{"compound": "LaScTa₂O₈", "space_group": "C222", "method": "LAK", "remark": "doubtful", "effective mass of electrons [m_0]": 0.52}
{"compound": "HfSnO₄", "space_group": "Cmmm", "system": "(010)-oriented surface, film thickness 13.6 Å", "method": "HSE06@PBE", "calculated bandgap [eV]": 3.66}
{"compound": "InBr", "space_group": "Cmcm", "system": "S substituting for Br, 12.5% S", "method": "rev-vdW-DF2", "a [angstrom]": 4.655, "b [angstrom]": 12.22, "c-axis lattice parameter [angstrom]": 4.226, "average distance from the impurity site to the 5 nearest atoms [angstrom]": 2.874, "change in cell volume per atom [%]": -6.695}
{"compound": "MnFe₂Pd₃Ni₆", "space_group": "Pm", "system": "neutral vacant Ni site (Va_Ni) (next to 2 Fe, 2 Mn, 4 Ni and 4 Pd), 24-site supercell", "method": "DFT (PBEsol)", "near-Fermi-level density of states (DOS, window half-width ≈ 0.4 eV) [states/eV per atom]": 0.791, "spin polarisation in the vicinity of the Fermi level [%]": -39.80, "cell spin magnetic moment [Bohr magnetons]": 28.04, "maximum local spin moment [Bohr magnetons]": 3.505}
{"compound": "Nb₂CAs MAX phase", "system": "neutral vacant C site (Va_C), 32-site supercell", "method": "DFT (r2SCAN)", "avg. 1NN radial relaxation around the defect (+ outward, − inward) [angstrom]": 0.025, "maximum host-atom displacement [angstrom]": 0.037}
{"compound": "Ga₂AlAs₂Sb", "space_group": "Pmn2₁", "system": "(100)-oriented surface, film thickness 6.2 Å", "method": "HSE06@PBE", "calculated bandgap [eV]": 0.67}
{"compound": "InGa3As4", "space_group": "Cm", "method": "DFT (PBE)", "atomic volume [Å^3/atom]": 25.2}
{"compound": "polar orthorhombic zirconia", "system": "(100)-oriented surface, film thickness 7.9 Å", "method": "DFT (PBEsol)", "ionization potential (IP) [eV]": 7.34}
{"compound": "TiAgZn₃P₄", "space_group": "P4̄3m", "system": "neutral vacant Ti site (Va_Ti), 36-site supercell", "method": "DFT (r2SCAN)", "avg. 1NN radial relaxation around the defect (+ outward, − inward) [angstrom]": -0.105, "maximum host-atom displacement [angstrom]": 0.117}
{"compound": "TiW₂", "space_group": "C2/m", "system": "(100)-oriented surface, film thickness 11.8 Å", "method": "DFT (PBE)", "surface energy σ [J m⁻²]": 2.90}
{"compound": "antimony telluride", "space_group": "Immm", "method": "PET-OMat-S (machine-learned potential)", "atomic volume [Å^3/atom]": 32.7, "experiment": "Sb2Te3 (R-3m): volume = 31.24 Å³/atom (diffraction)"}
{"compound": "CaCdAsBr", "space_group": "P6̄m2", "system": "(112̄0)-oriented surface, film thickness 7.2 Å", "method": "DFT (PBEsol)", "surface energy σ [J m⁻²]": 0.14}
{"compound": "Hf₆TaC₇", "space_group": "C2/m", "method": "PET-OMAD-S (machine-learned potential)", "GH [GPa]": 169.8, "Young's modulus (Voigt–Reuss–Hill average) [GPa]": 412.7}
{"compound": "K₂NaLiTa₄O₁₂", "space_group": "Amm2", "method": "PW91", "remark": "doubtful", "effective mass of electrons [m_0]": 0.46}
{"compound": "HfNb₂VC₄", "space_group": "R3m", "system": "(112̄0)-oriented surface, film thickness 4.7 Å", "method": "DFT (PBEsol)", "near-Fermi-level density of states (DOS, window half-width ≈ 0.2 eV) [states/eV per atom]": 0.563}
{"compound": "ordered Sn₀.₁₂₅Ge₀.₄₃₇₅Si₀.₄₃₇₅", "space_group": "C2", "method": "DFT (PBEsol)", "a [angstrom]": 8.028, "b [angstrom]": 11.36, "c-axis lattice parameter [angstrom]": 8.971}